## GaAl2PSb2 [Cm]
HSE06 results
calculated band gap: 1.4 eV

## In2Ga3As5 [Cm], neutral copper in an interstitial position, 30-atom cell, from the pure elements
revPBE+D3 results
remark: doubtful: it includes the strain energy of another functional's geometry
defect formation energy: 1.9 eV

## Sc2Te3 [R-3m], sheet, 3 layers
LDA results
calculated band gap: 0.2 eV

## galena (PbS) [Fm-3m]
r2SCAN results
volume: 27 Å³/atom
experimental value: volume = 25.86 Å³/atom (120 K, diffraction)